Formula & Space group & Case & Functional & Remark & top zone-centre optical mode [1/cm] & experimental value \\
\hline
PbSrPBr & R3m & - & PBEsol & without LO-TO splitting & 256 & - \\
AgZn5 & P4/mmm & - & PET-OMAD-S (machine-learned potential) & without LO-TO splitting & 197 & - \\
La₄Zn₂Mg & R3̄m & - & HSE06 & without LO-TO splitting & 204 & - \\
C₈H₅NiS₅ & P2₁ & external pressure of 3 GPa & MACE-MPA-0+D3(BJ) (machine-learned potential) & doubtful: it relaxed to a cell whose proportions differ from the given one's by over 8%; without LO-TO splitting & 3171 & - \\
MnAg₈Cu₂ & C2/m & - & PET-OMat-S (machine-learned potential) & without LO-TO splitting & 174 & - \\
Lu2ScInN & P4/mmm & - & PBEsol & without LO-TO splitting & 462 & - \\
double perovskite Ba₂YNbO₆ & - & -0.5% uniaxial strain parallel to [111] & PBEsol & without LO-TO splitting & 808 & unstrained Ba2YNbO6 (Fm-3m): highest zone-centre phonon = 806 cm⁻¹ (powder, Raman) \\
Cu₆NAsBi₂ & Fm3̄m & - & MACE-MPA-0 (machine-learned potential) & without LO-TO splitting & 467 & - \\